First-principles data

DFT (r2SCAN) gives ordered Ga0.4Al0.6N in #139 (under 8 GPa) a change in volume of -2.803 %.
DFT-PBEsol predicts that SrMg3Cd2 in P6/mmm has a Poisson's ratio (Hill average) of 0.278, a longitudinal speed of sound in a polycrystal of 3.883 km/s, a transverse speed of sound in a polycrystal of 2.155 km/s and an elastic Debye temperature of 242.9 K.
r2SCAN+rVV10 predicts that ordered Hf0.75Zr0.25Se2 in #164 (under 1 GPa) has a change in volume of -2.929 %.
DFT (r2SCAN) predicts that Hf2TaIrO8 in #35 has a lowest optical phonon at the zone centre (negative if imaginary) of 63.60 cm⁻¹, a mean lattice thermal conductivity at 300 K of 11.64 W/(m K) and a mean lattice thermal conductivity at 300 K with a single isotope of each element of 11.67 W/(m K).
DFT (LDA) gives GaCl2I in #12 (remark: without LO-TO splitting) a highest zone-center phonon of 412 cm⁻¹.
DFT (r2SCAN) gives BaCa2Br6 in #162 (under uniaxial strain of +2.4% in the [0001] direction) a lowest optical phonon at the zone centre (negative if imaginary) of 28.32 cm⁻¹.
PET-OMAD-S (machine-learned potential) gives BaLaCd2Zn2 in #164 (remark: without LO-TO splitting) a highest zone-center phonon of 139 cm⁻¹.
DFT-PBEsol predicts that Ti2HfRh3 in #123 has a phonon-limited resistivity at 300 K of 47.7 μΩ cm.
DFT-PBEsol gives LuInSe2 in #160 an elastic constant C33 of 91.40 GPa, an elastic constant C44 of 22.50 GPa, a Poisson's ratio (Hill average) of 0.268, a longitudinal speed of sound in a polycrystal of 3.254 km/s, a transverse speed of sound in a polycrystal of 1.833 km/s and an elastic Debye temperature of 204.2 K.
DFT (r2SCAN) predicts that KLi2Sb in #225 has a hole mass (harmonic mean over directions) of 0.273 m_e.
DFT-PBEsol predicts that ordered Sc0.25In0.25Al0.5N in #115 ((100) biaxial strain, ε = -2.4%) has a volume of 12.2 Å³ per atom.
DFT (r2SCAN) gives PtCo3Al4 in #123 a density of 8.262 g/cm³, a mean distance to the nearest neighbour of 2.480 Å, a lattice constant a of 2.801 Å, a lattice constant c of 12.29 Å and a mean distance from the Pt site to its 14 nearest neighbours of 2.799 Å.
PET-MAD-S 1.6 (machine-learned potential) predicts that ordered CsCuClI0.5Br0.5 in #38 (under uniaxial strain of +4.5% in the [001] direction) has a volume of 32.2 Å³ per atom.
MACE-MPA-0+D3(BJ) (machine-learned potential) gives ordered MgAl0.5Ga1.5O4 in #166 a bulk modulus of 173 GPa.
r2SCAN+SOC predicts that Nb5Mo3 in #65 has a density of states within about 0.2 eV of the Fermi level of 0.813 states/eV per atom.
DFT (r2SCAN) predicts that Ba2Ag2CoO2Se2 in #139 (remark: doubtful: it relaxed to a cell whose proportions differ from the given one's by over 8%) has a volume of 19.9 Å³ per atom. Experiment gives it a volume of 19.85 Å³/atom (298 K, diffraction).
hybrid DFT (HSE06) predicts that Na2CdGeSe2S2 in #5 has a calculated band gap of 2.73 eV.
hybrid DFT (HSE06) gives CaMgAsO4F in #15 (under 4 GPa) a calculated smallest direct gap of 6.546 eV.
r2SCAN+D3(BJ)-ATM gives MgY2ZrN4 in #121 an electron effective mass of 0.87 electron masses.
DFT-PBEsol gives NbRh2 in P63/mmc a formation energy of -0.43 eV per atom.
BEEF-vdW gives SrLa2CSn in #123 a calculated band gap of 0.00 eV.
hybrid DFT (HSE06) predicts that IrAl5 in #47 ((010) biaxial strain, ε = +2.4%) has a volume of 15.5 Å³ per atom.
DFT-PBEsol predicts that TaVMoIr in F-43m has a lowest optical phonon at the zone centre (negative if imaginary) of 137.3 cm⁻¹, an electron-phonon coupling constant λ of 0.748 and an electrons' mean free path at 300 K of 2.329 nm.
PET-OMAD-S (machine-learned potential) gives TaTiSi2P2 in #99 a volume of 14.6 Å³ per atom.
DFT (r2SCAN) predicts that NiAu4Li in #123 has a lowest optical phonon at the zone centre (negative if imaginary) of 37.36 cm⁻¹.
DFT-PBEsol predicts that ordered Cd0.5Hg0.5S in #115 (2/2 SL) has a mean lattice thermal conductivity at 300 K of 1.810 W/(m K), a lattice thermal conductivity across the c axis at 300 K of 2.005 W/(m K), a lattice thermal conductivity along the c axis at 300 K of 1.419 W/(m K) and a mean lattice thermal conductivity at 300 K with a single isotope of each element of 1.828 W/(m K).
DFT-PBEsol predicts that HgGa7 in Fm-3m has a formation energy of 0.04 eV per atom.
PET-OMAD-S (machine-learned potential) predicts that ordered Si0.5Ge0.5 in #51 has a volume of 21.2 Å³ per atom.
DFT (r2SCAN) predicts that K3RbCdAs2 in #160 has a density of 2.785 g/cm³, a mean distance to the nearest neighbour of 3.007 Å, a lattice constant a of 5.884 Å, a lattice constant c of 27.74 Å and a mean distance from the Cd site to its 2 nearest neighbours of 2.485 Å.
hybrid DFT (HSE06) predicts that ordered Ga0.4Al0.6P0.6As0.4 in #160 has a calculated band gap of 1.92 eV.
DFT (r2SCAN) predicts that HfTa2CN2 in #107 has a density of 14.35 g/cm³, a mean distance to the nearest neighbour of 2.189 Å, a lattice constant a of 3.144 Å, a lattice constant c of 13.59 Å and a mean distance from the Ta site to its 6 nearest neighbours of 2.248 Å.
MACE-MPA-0 (machine-learned potential) predicts that NiAu3 in #123 (-4.5% biaxial (001) strain at constant perpendicular cell length) has a lowest optical phonon at the zone centre (negative if imaginary) of 76.45 cm⁻¹.